Calculated properties

With r2SCAN+rVV10, we obtain for Cs2Ge3Te8Zn in P2_12_12_1, #19 a volume per atom of 36.1 Å^3/atom. In the lab, Cs2Ge3Te8Zn (P212121) shows a volume of 35.86 Å³/atom (293 K, diffraction).
With revPBE+D3, we obtain for B4Mn3 in Immm, #71 a volume per atom of 7.7 Å^3/atom. In the lab, it shows a volume of 8.24 Å³/atom (diffraction).
Calculations on Cs2AgInCl6 double perovskite in Fm-3m with PBE0 yield a formation energy from the elements of -1.55 eV per atom.
With HSEsol, we obtain for inverse spinel NiFe2O4 in Imma a calculated direct band gap of 2.93 eV.
With revTPSS, we obtain for dolomite calcium magnesium carbonate in R-3, #148 a B_0 of 91 GPa. When it is measured, the bulk modulus is 94.1 GPa (dolomite, single crystal, high-pressure single-crystal X-ray diffraction).
With BEEF-vdW, we obtain for CsCl-type IrY a spin contribution to the Ir magnetic moment of 0.00 Bohr magnetons.
Calculations on LaNiC2 in Amm2 with r2SCAN0 yield a formation energy from the elements of -0.33 eV per atom.
With AM05, we obtain for delafossite copper indium oxide (remark: without LO-TO splitting) a top zone-centre optical mode of 652 cm^-1. Experiment gives it a highest zone-centre phonon of 678 cm⁻¹ (3-layer polytype, powder, Raman).